| Formula | Symmetry | Case | lab value | Theory | Remark | Result |
|---|---|---|---|---|---|---|
| trigonal B₂NP | #156 | (11-20)-oriented surface, 7.2 Å thick film | - | GGA-PBE | - | mean distance to the closest neighbouring atom 1.628 Å; vertical distance between the film's topmost and bottommost nuclei 6.546 Å; closest atom–atom distance 1.443 Å |
| zincblende gallium phosphide | - | - | band gap = 2.2 eV (zincblende, 300 K) | PBE0@PBE | - | calculated bandgap 2.98 eV |
| L10 NiFe | - | (101)-oriented surface, 10.1 Å thick film | - | r²SCAN | - | work function 4.97 eV |
| orthorhombic CoFe | #65 | (100)-oriented surface, 5.6 Å thick film | - | r²SCAN | - | work function 3.91 eV |
| MgZn3O4 | Pm | Cu substituting for Zn (site 2 of 6), 1 in 12 | - | r2SCAN+rVV10 | - | total magnetization of the cell 1 Bohr magnetons; maximum local spin moment 0.652 Bohr magnetons |
| NaCl-type gallium telluride | - | neutral Te_Ga defect, gallium-rich, 32 atoms/cell | - | PET-OMat-S (machine-learned potential) | - | E_f 0.78 eV |
| monoclinic BiSbS₃ | #11 | sheet, 1L nanosheet | - | r²SCAN | doubtful: it includes the strain energy of another functional's geometry | heat of formation -0.32 eV atom⁻¹ |
| tetragonal Ti₂CN | #123 | - | - | GGA-PBEsol | - | volume 9.6 A^3/atom |
| monoclinic Ta₂NbTe₆ | #8 | (010)-oriented surface, 7.2 Å thick film | - | GGA-PBE | - | mean distance to the closest neighbouring atom 2.677 Å; vertical distance between the film's topmost and bottommost nuclei 7.244 Å; closest atom–atom distance 2.615 Å |
| fcc iridium | #225 | (110)-oriented surface, 16.3 Å thick film | work function = 5.42 eV (single crystal, (110) face, recommended value from a review of measurements) | r2SCAN+rVV10 | - | work function 5.04 eV |
| monoclinic PtPdNi₂SiGe₃ | #6 | - | - | GGA-PBEsol | - | heat of formation -0.48 eV atom⁻¹ |
| InSe | R3m | sheet, 2 layers | InSe (layered, R3m): electron affinity = 4.45 eV (few layers) | HSE06@PBE | - | CBM depth below vacuum 4.32 eV |
| trigonal PbAs₂O₆ | #162 | - | - | MACE-MPA-0 (machine-learned potential) | - | volume 13.3 A^3/atom |
| tetragonal Ba₂CuHgS₄ | #123 | neutral Hg_S defect (5-fold site), 32-atom simulation cell, with respect to the elemental phases | - | r²SCAN | - | E_f 1.92 eV |
| TaSe2 | - | sheet | - | GGA-PBEsol | - | work function 5.44 eV |
| orthorhombic HfNbTi₂O₈ | #35 | neutral V_Ti defect (site 2 of 2), 24-atom simulation cell, with respect to the elemental phases | - | r²SCAN | doubtful: it includes the strain energy of another functional's geometry | E_f 10.13 eV |